GGA-PBE gives KFeCr2O8 (space group C2/m, no. 12) (-1% biaxial strain parallel to (001)) an atomic volume of 15.9 Å³/atom.
PW91 predicts that Mg3CdHg2Te6 (space group Pm, no. 6) has a hole effective mass (harmonic mean over directions) of 0.141 m_e.
rSCAN predicts that BiSn (space group Fm-3m, no. 225) has an atomic volume of 31.6 Å³/atom.
GLLB-SC gives zinc-blende AlAs (space group F-43m) (+1.5% biaxial strain in the (001) plane, other dimensions held) a calculated E_g^dir of 2.846 eV. As measured, unstrained AlAs (F-43m) has a smallest direct gap of 3.02 eV (at room temperature).
DFT-LDA predicts that BN (space group P-6m2, no. 187) (-0.8% biaxial strain parallel to (0001)) has an atomic volume of 8.6 Å³/atom. Experiment gives unstrained BN (F-43m) a volume of 5.91 Å³/atom (diffraction).
GLLB-SC predicts that SnF2 (space group P4_12_12, no. 92) (uniaxial strain ε = -0.8% along [100]) has a calculated E_g^dir of 5.990 eV.
DFT-LDA gives a sheet of WMoO6 an a of 3.703 Å, a b lattice parameter of 3.773 Å, an average nearest-neighbour interatomic distance of 1.777 Å and a thickness between the outermost atoms of 6.262 Å.
WC predicts that Cs2NaAgF6 (space group Fm-3m, no. 225) has an electronic density of states near the Fermi level (within about 0.2 eV) of 0.938 states/eV per atom.